DFT results

r2SCAN+SOC gives Sc4ZrN5 in I4/m (-1% biaxial strain in the (100) plane) a density of states within about 0.2 eV of the Fermi energy of 0.140 states/eV per atom.

DFT-r2SCAN predicts that lanthanum oxyorthosilicate in No. 15 ((001) plane strained biaxially by +3%) has a static ε_r of 13.6.

DFT-PBEsol gives Mg2Pb3S3Se2 in Imm2 a formation energy from the elements of -0.81 eV atom⁻¹.

rMS-RPBEl predicts that Ca1 S2 Sn1 in No. 129 (starting structure Pmn2_1) has a formation energy from the elements of -1.19 eV atom⁻¹.

LDA (VWN) predicts that In1 Pt2 U1 in No. 139 ((001) plane strained biaxially by +3%) has a density of states within about 0.4 eV of the Fermi energy of 1.867 states/eV per atom and a maximum local spin moment of 1.402 μ_B.

DFT-r2SCAN gives Cu1 La1 S2 in No. 194 a formation energy from the elements of -1.56 eV atom⁻¹.

DFT-PBEsol gives rock salt tin monosulfide a volume of 23.7 A^3/atom. When it is measured, the volume is 24.39 Å³/atom (diffraction).

DFT-HSE06 predicts that Ti2Sb2TeSe in Imm2 has a density of states within about 0.2 eV of the Fermi energy of 0.138 states/eV per atom.

DFT-PBEsol predicts that Y3AlTe6 in R-3 (remark: doubtful: the gap is so narrow that the bands may be inverted) has an electron effective mass of 0.41 m_0.

DFT-PBEsol gives Cr2 Fe1 Ga1 N1 in No. 123 a bulk elastic modulus of 247 GPa.

DFT (LDA) predicts that NaAg3HfS4 in Ima2 (remark: doubtful: it includes the strain energy of another functional's geometry) has a formation energy from the elements of -0.68 eV atom⁻¹.

TPSS gives Ir1 O4 W1 in No. 109 (remark: doubtful: it includes the strain energy of another functional's geometry) a formation energy from the elements of -1.27 eV atom⁻¹.